Simulation summary

DFT-HSE06 gives Ni2CoTe2 [Ibam] a calculated band gap of 0.00 eV.
r2SCAN+rVV10 predicts that LaAg3Se3 [R-3] has an electron density of states mass of 0.20 m_e, an effective density of conduction states at 300 K of 2.3e+18 per cm³, a distance to the next conduction band of 1.21 eV, a hole mass of 0.80 m_e, a hole density of states mass of 1.5 m_e and an effective density of valence states at 300 K of 4.7e+19 per cm³.
r2SCAN+U+rVV10 predicts that cesium manganese indium bromide (CsMnInBr4) [P2_1/m, #11] has a volume of 34.6 Å³ per atom.
DFT-r2SCAN gives barium technetium oxide (Ba3Tc2O9) [R-3m, #166] a formation energy of -2.38 eV per atom.
r2SCAN+rVV10 predicts that LiPbSmCl6 [P-31c] has a field gradient Vzz (Cl) of 5.69 ×10²¹ V/m², a field gradient's asymmetry (Cl) of 0.74, a quadrupole coupling size (Cl) of 11.2 MHz and a highest NQR line (Cl) of 6.12 MHz.
r2SCAN+rVV10 shifted to the HSE06 gap gives C7H3BrFNO3 [P21] an onset of direct absorption at 1 per μm of 3.56 eV, a calculated onset above band gap of 0.01 eV, an onset of direct absorption at 10 per μm of 3.79 eV, a direct absorption at 589 nm of 0.00 per μm and an efficiency of an ideal solar cell 0.5 μm thick by direct absorption of 1.0 %.
DFT-r2SCAN gives AgZn(SeO4)2 [C2/m, #12] a hole mass (normal to the ab plane) of 1.6 m_e, a hole mass (along b) of 1.8 m_e and a hole mass (along a) of 3.1 m_e.
DFT-r2SCAN predicts that Fe3Pd2Pt2 intermetallic [C2/m, #12] has a mean Bader charge (Fe) of 0.67 e, a mean Bader charge (Pd) of -0.20 e and a mean Bader charge (Pt) of -0.80 e.
r2SCAN+U gives iron tin fluoride (FeSnF4) [P-1, #2] a bulk modulus of 40 GPa.
DFT-r2SCAN gives AgPtBr2F4 [C2/m, #12] a mean Bader charge (Ag) of 0.87 e, a mean Bader charge (Pt) of 1.60 e, a mean Bader charge (Br) of -0.01 e and a mean Bader charge (F) of -0.61 e.
DFT-HSE06 gives KBaCrO4 [Pnma] a calculated least direct gap of 2.13 eV.
DFT-r2SCAN gives lithium neptunium oxide (Li3NpO4) [I4/mmm, #139] a net magnetic moment of 0.00 μB per atom.
DFT-r2SCAN gives potassium lithium beryllium oxide (KLiBeO2) [C2/c, #15] a formation energy of -2.19 eV per atom.
DFT-HSE06 predicts that 3R-silver nickel oxide has a sizes of the largest moments within atomic spheres (Ni) of 1.25 μB and a sizes of the largest moments within atomic spheres (O) of 0.12 μB. As measured, AgNiO2 (2H hexagonal, charge-ordered sqrt3 x sqrt3 cell, P6322) has an ordered moment of 1.522 μB (for Ni, 4 K, neutron powder diffraction).
DFT-HSE06 gives CoP4O12 [P-1, #2] a calculated band gap of 2.29 eV.
r2SCAN+rVV10 predicts that CsAlBr4 (cesium aluminum bromide) [Pnma, #62] has a quadrupole coupling size (Al) of 1.16 MHz and a highest NQR line (Al) of 0.326 MHz.
DFT-r2SCAN predicts that sodium osmium oxide (Na6OsO6) [R-3, #148] has a hole mass (in the ab plane) of 8.1 m_e and a hole mass (along c) of 10 m_e.
r2SCAN+U gives cobalt iron tantalum oxide (CoFeTa4O12) [Cmmm, #65] a mean spins with what they induce (Co) of 3 μB and a mean spins with what they induce (Fe) of 4 μB.
r2SCAN+rVV10 gives uranium hafnium telluride (UHfTe4) [P2/m, #10] a volume of 33.9 Å³ per atom.
DFT-r2SCAN gives zirconium tantalum carbide (Zr5TaC6) [C2/m, #12] an electrons per atom (filled shells, Zr 4d) of 2.8, an electrons per atom (filled shells, Ta 5d) of 3.5, an electrons per atom (filled shells, C 2p) of 3.3 and a band centre from the Fermi level (filled shells, C 2p) of -3.18 eV.
DFT-r2SCAN predicts that Sc2Au3 [I4/mmm] has a reflectance (450 nm) of 45 %, a reflectance (550 nm) of 44 %, a reflectance (633 nm) of 43 % and a reflectance (650 nm) of 42 %.
r2SCAN+rVV10 predicts that Sr2MnAu3Sb4 [P-4m2] has a volume of 25.4 Å³ per atom.
DFT-r2SCAN predicts that Nb5Pt3 intermetallic [Cmmm, #65] has a reflectance (450 nm) of 57 %, a reflectance (550 nm) of 60 %, a reflectance (633 nm) of 62 % and a reflectance (650 nm) of 63 %.
r2SCAN+U predicts that Li2CeNiO4 [I-4m2] has a volume of 10.8 Å³ per atom.
DFT-r2SCAN gives Ta4Nb3W intermetallic [Pmna, #53] a unscreened plasma energy of free electrons of 7.74 eV, a lowest plasmon of 22.48 eV, a plasmonic quality −ε1/ε2 at 633 nm of 0.06, a sunlight absorbed by an opaque piece of 33 %, a daylight through a 10 nm film of 28 % and a width of hyperbolic range of 0.00 eV.
DFT-r2SCAN predicts that SrCuGa intermetallic [P-62m, #189] has an absorption of a small sphere in water (400 to 700 nm) of 23 μm²/μm³ and an absorption of a small sphere in water (700 to 1350 nm) of 6.5 μm²/μm³.
DFT-r2SCAN gives barium gold gallium germanide (BaAuGaGe2) [I-4m2, #119] a reflectance (450 nm) of 55 %, a reflectance (550 nm) of 58 %, a reflectance (633 nm) of 56 % and a reflectance (650 nm) of 56 %.
DFT-r2SCAN predicts that Cu2AuZn2 intermetallic [C2/m, #12] has a mean Bader charge (Cu) of 0.03 e, a mean Bader charge (Au) of -0.78 e and a mean Bader charge (Zn) of 0.35 e.
r2SCAN+rVV10 gives KAcSnSe3 [P21/m] a formation energy of -1.48 eV per atom.
r2SCAN+rVV10 gives (NO)(SO3Cl) [P2_1/c, #14] a quadrupole coupling size (S) of 11.4 MHz, a highest NQR line (S) of 5.75 MHz, a field gradient Vzz (Cl) of 27.5 ×10²¹ V/m², a field gradient's asymmetry (Cl) of 0.40, a quadrupole coupling size (Cl) of 54.4 MHz and a highest NQR line (Cl) of 27.9 MHz.
DFT-HSE06 gives C11H14N4O2 [P1, #1] a calculated band gap of 5.76 eV.
DFT-r2SCAN predicts that WO3 (tungstia) [Im-3, #204] has a shear modulus of 89.5 GPa, a Young's modulus of 162 GPa, a Poisson ratio of -0.10, a density of 7.37 g/cm³, a hydrostatic bulk modulus of 45.2 GPa and a universal anisotropy index of 0.23. In experiments on WO3 (P21/c), the density is 7.16 g/cm³ and the bulk modulus is 27 GPa.